Compound & Symmetry & System & measured & Theory & Calculated band gap [eV] \\
\hline
CaCd2P2 & P-3m1 & - & band gap 1.58 eV (powder, photoluminescence) & DFT-PBEsol & 0.89 \\
Ge4S2SeTe & Pm & +2% uniaxial strain along [100] & - & HSE06@PBE & 1.09 \\
monoclinic PbWO$_5$ & Pm & - & - & HSE06@PBE & 1.56 \\
WIr3O8 & C2/m & - & - & DFT-PBEsol & 0.00 \\
orthorhombic Ru$_2$Si & Pnma & - & - & DFT (r2SCAN) & 0.00 \\
orthorhombic Pb$_2$SnTiO$_6$ & Amm2 & +1% biaxial strain parallel to (001) & - & r²SCANh & 3.34 \\
monoclinic diarsenic trisulfide & C2/m & - & As2S3 (amorphous): optical gap 2.32 eV (Tauc plot) & GW (G₀W₀@PBE) & 1.29 \\
WMoS3Se & P3m1 & +1% biaxial strain in the (0001) plane & - & HSE06@PBE & 1.18 \\
orthorhombic AuCuSn$_2$ & Imm2 & under uniaxial strain of -0.5% in the [010] direction & - & DFT-PBEsol & 0.00 \\
gray arsenic & - & - & As (amorphous): band gap 1.18 eV (300 K) & DFT-PBEsol & 0.00 \\
α-LiGaO2 & R-3m & -1.5% uniaxial strain along [0001], other dimensions held & unstrained LiGaO2 (Pna21): band gap 5.2 eV & PBE0@PBE & 6.50 \\
orthorhombic RbH2PO4 & Fdd2 & - & - & HSE06@PBE & 6.93 \\
rhombohedral ordered Ge$_{1.5}$Si$_{1.5}$N$_4$ & R3 & -1.6% biaxial strain parallel to (10-10) & - & PBE0@PBE & 5.47 \\
rhombohedral aluminum trifluoride & - & +3% (0001) biaxial strain, out-of-plane dimension fixed & unstrained AlF3 (R-3c): band gap 11.0 eV (approximate value) & DFT-PBE & 7.18 \\
orthorhombic silver(I) telluride & Cmce & - & Ag2Te (P21/c): band gap 0.03 eV (p-type sample, from transport analysis assuming acoustic phonon scattering (r = 0)) & DFT (LDA) & 0.00 \\
trigonal NbMoN$_2$ & P-3m1 & under uniaxial strain of -3% in the [0001] direction & - & DFT (LDA) & 0.00 \\
CrFeO3 & R32 & +1.5% biaxial strain in the (11-20) plane & unstrained CrFeO3 (alloy, R-3c): band gap 1.67 eV (diffuse reflectance at room temperature) & PW91 & 0.49 \\
trigonal PbGe$_2$SnTe$_5$ & P3m1 & +3% biaxial strain parallel to (0001) & - & rev-vdW-DF2 & 0.00 \\
Li2ScTiRh4 & R-3m & - & - & DFT-PBEsol & 0.00 \\
alpha-gallia & - & - & band gap 5.1 eV (α, corundum) & HSE06@PBE & 3.97 \\
rhombohedral TaAsCl & R3m & - & - & DFT-PBEsol & 0.00 \\
rhombohedral ordered Sn$_{0.5}$Ge$_{0.2}$Si$_{0.3}$ & R3m & under uniaxial strain of +3% in the [0001] direction & - & PBEsol+SOC & 0.00 \\
monoclinic ordered Mn$_2$Ga$_{0.5}$Al$_{0.5}$B$_2$ & C2/m & +1% biaxial strain parallel to (010) & - & DFT (LDA) & 0.00 \\
trigonal VCr$_2$ & P-3m1 & - & - & RPBE & 0.00 \\